Q: What does HSE06 hybrid DFT give for HfTaGa in Ima2?
A: The mean atomic volume is 18 Å^3/atom.

Q: What does rev-vdW-DF2 give for PtPdTe₃S in P3m1?
A: The mean atomic volume is 24 Å^3/atom.

Q: What does GGA-PBEsol give for AgGaTe₂ in R3m?
A: The mean atomic volume is 30 Å^3/atom.
In experiments on AgGaTe2 (I-42d), the volume is 29.51 Å³/atom (diffraction).

Q: What does r2SCAN meta-GGA give for Sr₂Cu₂SbAs in Imma?
A: The mean atomic volume is 24 Å^3/atom.

Q: What does r2SCAN meta-GGA give for MgBeHg6S8 in F-43m?
A: The mean atomic volume is 24 Å^3/atom.

Task: estimate the GGA-PBEsol result for CoAuIn in Imma.
Answer: mean atomic volume 18 Å^3/atom

Task: estimate the GGA-PBEsol result for Nb₄NiPdS₈ in P-1.
Answer: mean atomic volume 16 Å^3/atom

Task: estimate the PET-OMat-S (machine-learned potential) result for Mg₃PdGa₂Al₃ in P-62m.
Answer: mean atomic volume 18 Å^3/atom